Computed values

| Formula | Space group | Case | Method | Computed smallest direct gap [eV] | expt. |
|---|---|---|---|---|---|
| InScO3 | R3c | (11-20) surface, 10.9 Å film | DFT-PBE | 1.990 | - |
| PbCaF4 | P2_1/m | - | HSE06@PBE | 6.476 | - |
| gamma-AlLiO2 | - | (001) facet, 9.4 Å film | PW91 | 3.901 | - |
| 1T-SnSe2 | P-3m1 | 2D sheet, 4 layers | RPBE | 0.947 | bulk SnSe2 (CdI2 type, P-3m1): smallest direct gap 1.97 eV (single crystal, 77 K, allowed direct transitions, optical absorption edge) |
| Zn5SeTe4 | Imm2 | (100) facet, 8.5 Å film | DFT-PBEsol | 1.843 | - |
| ZnO | - | (10-10) facet, 11.2 Å film | PW91 | 0.936 | bulk ZnO (wurtzite, P63mc): band gap 3.37 eV (bulk) |
| zincblende SnC | - | (110) facet, 5.4 Å film, hydrogen-capped | HSE06@PBE | 3.287 | - |
| Ga2InN3 | Cmc2_1 | (100) facet, 5.0 Å film | DFT-PBEsol | 1.158 | - |
| Zr3HfSe8 | P-3m1 | 2D sheet, 2 layers | PBE0@PBE | 1.797 | - |
| CdMgSe2 | P3m1 | - | HSE06@PBE | 2.136 | - |
| rocksalt AgCl | - | (001) facet, 8.4 Å film | DFT-r2SCAN | 2.984 | bulk AgCl (Fm-3m): smallest direct gap 5.1 eV (roughly, at an unstated temperature, from the absorption edge) |
| AsSbI6 | R3 | - | HSE06@PBE | 2.523 | - |